Calculated properties

Crystal  Symmetry  Case  Method  Remark  Volume [Å³/atom]  lab value
WPd6Au2  C2/m  -  HSE06  -  15.4  -
KS  P6₃/mmc  initial structure: wurtzite  PET-OMAD-S (machine-learned potential)  -  39.0  -
ScAg₅As  P4/mmm  biaxial ε_∥ = -1%, (001) plane  r²SCAN+SOC  -  19.1  -
HfZr₂Ga₄  Immm  -  HSE06  -  18.5  -
pyrite-type TiO2  Pa-3  -  PBEsol  -  9.5  TiO2 (P42/mnm): volume = 10.38 Å³/atom (diffraction)
C₆F₆  P2₁/c  -  rVV10  doubtful: two programs disagree under rVV10  12.0  C6F6 (I41/a): volume = 12.62 Å³/atom (125 K, diffraction)
Sn₂Pb₁₁Si  R3m  -  PBEsol  -  38.5  -
C9H5N  P-1  at 2 GPa  PET-OMat-S+D3(BJ) (machine-learned potential)  -  9.6  C9H5N (P-1) at ambient pressure: volume = 11.57 Å³/atom (173 K, diffraction)